Crystal & Space group & System & Method & Remark & V/N [Å^3/atom] & experimental value \\
\hline
MnTe & P63/mmc & at 3 GPa & LDA & doubtful & 16.8 & MnTe (P63/mmc) at ambient pressure: volume = 25.20 Å³/atom (diffraction) \\
AlB$_{2}$In$_{3}$N$_{6}$ & Cm & - & PBEsol & - & 11.0 & - \\
hcp yttrium & - & +0.75% axial strain in the [11$\bar{2}$0] direction & r2SCAN+rVV10 & - & 33.3 & unstrained Y (P63/mmc): volume = 33.18 Å³/atom (diffraction) \\
FePO4 & Cmcm & - & SevenNet-0 (machine-learned potential) & not the ground state & 11.2 & FePO4 (P3121): volume = 13.62 Å³/atom (173 K, diffraction) \\
CrMnO4 & P21/m & - & PBEsol & - & 10.1 & CrMnO4 (Cmcm): volume = 12.84 Å³/atom (298 K, diffraction) \\
GeO$_{6}$Si$_{2}$ & C222 & - & PBEsol & - & 14.6 & - \\
Ga$_{3}$In$_{2}$P$_{5}$ & R3m & (0001)-plane biaxial strain: -0.75% & PET-OMat-S (machine-learned potential) & - & 22.8 & - \\
germanium carbide (GeC) & R$\bar{3}$m & external pressure of 3 GPa & PBE+D3(BJ) & - & 14.3 & - \\